First-principles data

We ran r²SCAN+SOC on GaInN₂ (Pmc2₁) (remark: doubtful: it includes the strain energy of another functional's geometry) and found that its formation energy per atom is -0.34 eV atom⁻¹.
We ran PBEsol on a (010)-oriented Ca₃BaGe₂ surface (Pmc2₁) (9.0 Å thick) and found that its IP is 2.75 eV.
When a (100)-oriented AgZrHf surface (P4/nmm) (4.6 Å thick) is calculated with PBEsol, the calculated band gap E_g is 0.00 eV.
When NiMnF₆ (R3̄) is calculated with HSE06, the calculated widest gap in the density of states around E_F is 3.563 eV, the calculated energy gap between occupied and unoccupied states is 3.563 eV and the highest spin magnetic moment among all atomic sites is 2.946 Bohr magnetons.
When Al₄PtCo₂ (C2/m) is calculated with r2SCAN, the lattice parameter along the a axis is 7.074 Å, the unit-cell edge length b is 4.078 Å, the c-axis lattice parameter is 6.929 Å, the theoretical density is 7.436 g/cm^3, the mean NN distance is 2.426 Å and the mean separation ⟨d⟩ between cobalt and its 11 closest neighbors is 2.579 Å.
We ran PBEsol on In₂CdGeAs₄ (I4̄2m) and found that its bulk modulus B_0 is 59 GPa.
We ran r2SCAN on a neutral Sr-on-Sb antisite defect in Au₄SrSb (F4̄3m) (24-atom host supercell) and found that its DOS within ~0.4 eV of E_F is 0.224 states/eV per atom.
We ran HSE06 on Fe on the Rh site in In₃Rh₂Hf₃ (P6̄2m) (1 out of 6) and found that its DOS within ~0.4 eV of E_F is 0.313 states/eV per atom.
When a neutral Mn interstitial in MnSb2O6 (P-31m) (27-atom cell) is calculated with r²SCAN+rVV10, the total spin magnetic moment of the cell is 20 Bohr magnetons and the highest spin magnetic moment among all atomic sites is 4.526 Bohr magnetons.
When a (112̄0)-oriented Ga₃N₂P surface (P3m1) (10.2 Å thick) is calculated with HSE12, the CBM depth below vacuum is 3.92 eV.
When Zn on the Nb site in KNbO₃ (potassium niobium oxide) (Pm) (1 out of 8) is calculated with PBEsol, the substitution energy is 10.31 eV.
We ran r²SCAN+rVV10 on a (101̄0)-oriented Al₃Ga₂PdMg₃ surface (P6̄2m) (17.8 Å thick) (remark: doubtful: it includes the strain energy of another functional's geometry) and found that its γ_surf is 1.21 J m⁻².
We ran r2SCAN on Cd on the vanadium site in scheelite lutetium orthovanadate (1 out of 4) and found that its lattice parameter along the a axis is 5.106 Å, its c-axis lattice parameter is 11.04 Å, its average distance from the dopant site to its 4 nearest neighbors is 2.132 Å and its per-atom volume change ΔV/V_0 is 5.990 %.
We ran PBEsol on HgZn2Te3 (Imm2) and found that its orientationally averaged effective hole mass (harmonic average) is 0.105 m0, its modulus of rigidity (Hill average) is 20.24 GPa, its aggregate Young's modulus Y (VRH) is 53.14 GPa, its Poisson's ratio (Voigt–Reuss–Hill average) is 0.313 and its longitudinal sound velocity v_l (polycrystalline) is 3.351 km s⁻¹.
When Sn substituting for As in In3GaP2As2 (Fmm2) (1 in 8) is calculated with PBEsol, the calculated energy gap between occupied and unoccupied states is 0.000 eV.
When PtLiNa₃O₄ (Cm) is calculated with HSE06, the formation energy per atom is -1.14 eV atom⁻¹.
When As on the Pb site (5-fold site) in Pb₄NaCs₃ (P2₁/m) (1 out of 16) is calculated with HSE06 (remark: doubtful: it includes the strain energy of another functional's geometry), the substitution energy is 0.33 eV.
In experiments on Ba2In2O5 (Ima2), the optical gap is 2.94 eV (at an unstated temperature, by diffuse reflectance spectroscopy, on a polycrystal). When Ba₂In₂O₅ (barium indate) (Pmm2) is calculated with HSE12s, the calculated widest gap in the density of states around E_F is 1.817 eV and the calculated energy gap between occupied and unoccupied states is 1.817 eV.
We ran HSE06 on Rh₅PdMo₃Zr₉ (P312) (pair in the far arrangement) (remark: doubtful: it includes the strain energy of another functional's geometry) and found that its pair interaction energy (negative = attractive) is -0.209 eV.
When a (100)-oriented Ag₂GeSTe₂ surface (Cmc2₁) (19.5 Å thick) is calculated with HSEsol, the calculated minimum direct band gap is 0.974 eV.
When Y6Rh2Al5InGe4 (Amm2) is calculated with HSE06 (remark: doubtful: it includes the strain energy of another functional's geometry), the formation energy referenced to the P6̄2m phases of Y₃RhAl₃Ge₂ and Y₃RhIn₃Ge₂ is 1.550 meV/atom.
We ran HISS on a (100)-oriented CuPd₂Fe surface (I4/mmm) (9.7 Å thick) (remark: doubtful: the cells may be in different spin or electronic states, so their differences needn't come from the stated change) and found that its DOS within ~0.2 eV of E_F is 0.200 states/eV per atom, its spin polarisation of the electronic states near the Fermi level is -15.76 % and its highest spin magnetic moment among all atomic sites is 3.663 Bohr magnetons.
When Nb₄Ag₃CuO₁₂ (P1) is calculated with r2SCAN, the mean separation ⟨d⟩ between silver and its 3 closest neighbors is 2.338 Å.
We ran PBEsol on Ga₂CuPSeS (C222₁) and found that its bulk modulus B_0 is 81 GPa.
We ran LDA on a (010)-oriented film of NiCuMg₂Ge₂ (t_film ≈ 12 Å, surface ∥ parent {001}_tet, Cd replacing the outermost Mg) and found that its DOS within ~0.2 eV of E_F is 0.508 states/eV per atom.
We ran BLYP on a (112̄0)-oriented AgPd surface (P6̄m2) (8.4 Å thick) and found that its vacuum work function is 4.37 eV.
When AlAsSiS (P3m1) is calculated with LDA, the orientationally averaged effective hole mass (harmonic average) is 0.514 m0.
We ran HSE06 on the neutral Ga vacancy in Ga₂BaSi₂ (Cmcm) (supercell size: 30 atoms, reference: pure elements) (remark: doubtful: it includes the strain energy of another functional's geometry) and found that its defect formation enthalpy ΔH_f is 2.14 eV.
When Bi substituting for Te (6-fold site) in BaCaMnTe3 (Cmcm) (1 in 18) is calculated with r2SCAN (remark: not the ground state), the lattice parameter along the a axis is 4.594 Å, the unit-cell edge length b is 15.23 Å, the c-axis lattice parameter is 11.80 Å, the average distance from the dopant site to its 6 nearest neighbors is 3.184 Å and the per-atom volume change ΔV/V_0 is 0.194 %.
We ran r2SCAN on Hf₃Te (I4̄) and found that its DOS within ~0.4 eV of E_F is 0.603 states/eV per atom.
We ran LDA on a (112̄0)-oriented InCdRbCl₆ surface (P312) (6.7 Å thick) and found that its IP is 7.47 eV.
When SnIn₂CdAs₂P₂ (Fmm2) is calculated with TASK, the orientationally averaged effective hole mass (harmonic average) is 0.185 m0.